AlIn3O6 (R3) by DFT-r2SCAN -> enthalpy of formation -2.15 eV/atom
K2MgC2O6 (R-3m) by WC (remark: doubtful: it includes the strain energy of another functional's geometry) -> enthalpy of formation -1.96 eV/atom
strontium disilicide (Pnma) by DFT (LDA) (remark: doubtful: it includes the strain energy of another functional's geometry) -> enthalpy of formation -0.35 eV/atom; vs lab value: SrSi2 (I41/amd): formation enthalpy -120.9 kJ/mol (298 K, Knudsen effusion mass spectrometry and weight loss)
HfMoSe4 (C2/m) by DFT-r2SCAN (remark: doubtful: it includes the strain energy of another functional's geometry) -> enthalpy of formation -0.97 eV/atom
GaAl2B2P5 (R3m) by PET-MAD-S 1.6 (machine-learned potential) -> enthalpy of formation -0.35 eV/atom
TaNbMn2 (P4/mmm) by r2SCAN+rVV10 -> enthalpy of formation -0.11 eV/atom
Cu4TiTe3S (Cm) by DFT-PBEsol -> enthalpy of formation -0.34 eV/atom
In2AlAs3 (P-3m1) by DFT-HSE06 (remark: doubtful: it includes the strain energy of another functional's geometry) -> enthalpy of formation -0.13 eV/atom
Ti3Pt2Ga (P4/mmm) by DFT-PBEsol -> enthalpy of formation -0.80 eV/atom
Sc4Rh4Te3S (P-43m) by PET-OMat-S (machine-learned potential) -> enthalpy of formation -1.00 eV/atom
Mn4Zn3GaSi4 (Amm2) by DFT-r2SCAN -> enthalpy of formation -0.12 eV/atom
KRb3Li2Bi2 (Pm) by DFT-HSE06 -> enthalpy of formation -0.48 eV/atom